Benchmark for chalcopyrite CuGaTe2

Young's modulus
- calculated, PBE0: 70 GPa
- calculated, OFR2: 71.2 GPa
- calculated, WC: 66.64 GPa
- calculated, optB88-vdW: 60.6 GPa
- calculated, rev-vdW-DF2: 62.1 GPa
- calculated, DFT-HSE06: 69.1 GPa
- calculated, DFT-PBEsol: 68.88 GPa
- calculated, B3LYP: 64.5 GPa
- calculated, DFT (LDA): 75.1 GPa
- calculated, vdW-DF3-opt2: 62.6 GPa
- calculated, DFT-PBE: 63.2 GPa
- calculated, DFT-r2SCAN: 72 GPa
- calculated, HSE06+D3: 73 GPa
- calculated, r2SCAN+rVV10: 73 GPa
- expt.: 60.4 GPa (chalcopyrite, ultrasound)

Bulk modulus
- calculated, OFR2: 57.6 GPa
- calculated, PBE0: 52.7 GPa
- calculated, DFT-HSE06: 51.6 GPa
- calculated, BLYP: 37.6 GPa
- calculated, PET-OMat, Reuss's bound at 300 K, on a structure that the potential relaxed and DFT didn't: 44.6 GPa
- calculated, optB88-vdW: 48.4 GPa
- calculated, DFT-PBEsol: 56.18 GPa
- calculated, DFT-PBE: 47.6 GPa
- calculated, RPBE: 41.4 GPa
- calculated, DFT (LDA): 61.8 GPa
- calculated, HSEsol: 58 GPa
- calculated, RPA, on the r2SCAN+rVV10 structure: 54.1 GPa
- calculated, vdW-DF2: 35.6 GPa
- calculated, DFT-r2SCAN: 55 GPa
- expt.: 44 GPa (chalcopyrite)
- expt.: 51.5 GPa (from speeds of sound)

Lattice thermal conductivity at 300 K
- calculated, Boltzmann equation in PET-OMAD (on a structure that the potential relaxed and DFT didn't), by the Boltzmann equation in a learned potential: 10 W/(m K)
- calculated, Boltzmann equation in PET-MAD, on a structure that the potential relaxed and DFT didn't, by the Boltzmann equation in a learned potential: 12.2 W/(m K)
- calculated, Boltzmann equation in the hybrid HSE06+D3, by the Boltzmann equation in HSE06: 13.93 W/(m K)
- calculated, Slack's formula on r2SCAN's elastic constants: 3.8 W/(m K)
- calculated, r2SCAN+rVV10: 13 W/(m K)
- calculated, DFT-PBEsol: 13.11 W/(m K)
- calculated, Slack's formula on r2SCAN+rVV10's elastic constants: 3.5 W/(m K)
- calculated, Boltzmann equation in the hybrid HSE06, by the Boltzmann equation in HSE06: 9.92 W/(m K)
- calculated, Boltzmann equation in r2SCAN+rVV10: 13.15 W/(m K)
- calculated, PET-OMat-S (machine-learned potential): 8.013 W/(m K)
- calculated, Boltzmann equation in r2SCAN: 11.8 W/(m K)
- calculated, Boltzmann equation in PBEsol: 12.9 W/(m K)
- calculated, Boltzmann equation in the hybrid HSE06: 9.9 W/(m K)
- calculated, DFT-r2SCAN: 12.21 W/(m K)
- expt.: 8 W/(m K) (thermal conductivity, polycrystal, 295 K, laser flash with Dulong-Petit heat capacity)

Density
- calculated, r2SCAN+rVV10: 5.99 g/cm³
- calculated, DFT-PBEsol: 6.017 g/cm³
- calculated, r2SCANh: 5.92 g/cm³
- calculated, DFT-PBE: 5.708 g/cm³
- calculated, DFT-HSE06: 5.83 g/cm³
- calculated, derived from the RPA on the volume (on r2SCAN's orbitals): 5.94 g/cm³
- calculated, HSEsol: 6.05 g/cm³
- calculated, HSE06+D3: 6.15 g/cm³
- calculated, DFT-r2SCAN: 5.9 g/cm³
- expt.: 5.99 g/cm³ (chalcopyrite)
- expt.: 5.95 g/cm³ (chalcopyrite, 298 K)
- expt.: 5.87 g/cm³ (chalcopyrite)

Cohesive energy
- calculated, r2SCAN+rVV10: 3.36 eV/atom
- calculated, the RPA on formation and cohesion (on PBEsol's orbitals): 2.91 eV/atom
- calculated, AFQMC on cohesion (with the RPA's size correction): 3.206 eV/atom
- calculated, DFT-PBE: 3.03 eV/atom
- calculated, DFT-r2SCAN: 3.16 eV/atom
- calculated, the RPA on formation and cohesion (on r2SCAN's orbitals): 2.99 eV/atom
- expt.: 3.239 eV per atom (heat of atomization)

Mean speed of sound
- calculated, r2SCAN+rVV10: 2.4 km/s
- calculated, HSE06+D3: 2.387 km/s
- calculated, DFT-r2SCAN: 2.41 km/s
- expt.: 2.312 km/s (Debye average of the speeds of sound)
- expt.: 2.364 km/s (polycrystal, 295 K, ultrasonic pulse-echo)

Band gap
- calculated, GW (G0W0 from HSE06): 1.43 eV
- calculated, RS-DDH: 1.04 eV
- calculated, r2SCAN with spin-orbit coupling, on the r2SCAN+rVV10 structure: 0.61 eV
- calculated, DFT-r2SCAN: 0.72 eV
- calculated, DD-RSH-CAM with spin-orbit coupling, on the r2SCAN+rVV10 structure: 1.47 eV
- calculated, DFT-HSE06: 1.33 eV
- calculated, revTPSS: 0.47 eV
- calculated, DFT (LDA): 0.38 eV
- calculated, DFT-PBEsol: 0.35 eV
- calculated, GW (G0W0 from PBE): 0.97 eV
- calculated, mBJ: 1.12 eV
- calculated, DFT-PBE: 0.18 eV
- calculated, LC-ωPBE, on the r2SCAN+rVV10 structure: 5.68 eV
- calculated, rSCAN: 0.73 eV
- expt.: 1.23 eV (chalcopyrite)
- expt.: 1.24 eV (at about 300 K)
- expt.: 1.18 eV (chalcopyrite)

Lattice constant c
- calculated, r2SCAN+D4: 11.96 Å
- calculated, DFT (LDA): 11.83 Å
- calculated, RPBE: 12.32 Å
- calculated, BEEF-vdW: 12.28 Å
- calculated, rVV10: 12.25 Å
- calculated, DFT-PBEsol: 11.96 Å
- calculated, DFT-HSE06: 12.03 Å
- calculated, r2SCAN0: 11.95 Å
- calculated, PBE+D3: 11.98 Å
- calculated, PBE0: 12.01 Å
- calculated, MS2: 11.95 Å
- calculated, DFT-r2SCAN: 12.02 Å
- calculated, HSE06+D3: 11.83 Å
- calculated, DFT-PBE: 12.17 Å
- expt.: 11.94 Å
- expt.: 11.9 Å

Hole mobility at 300 K
- calculated, AMSET without the carriers' screening of phonons (r2SCAN's bands fitted to HSE06's, with spin-orbit coupling): 295 cm²/(V s)
- expt.: 60 cm²/(V s)
- expt.: 50 cm²/(V s) (1e+18 carriers per cm³, 298 K, p-type)

Electronic dielectric constant
- calculated, r2SCAN+rVV10 with independent particles and HSE06's gap: 10.15
- calculated, HSE06+D3: 9.42
- calculated, DFT-r2SCAN: 11.68
- calculated, r2SCAN+rVV10 shifted to the HSE06 gap: 10.2
- calculated, r2SCANh: 9.94
- expt.: 8 (298 K, from refractive index squared)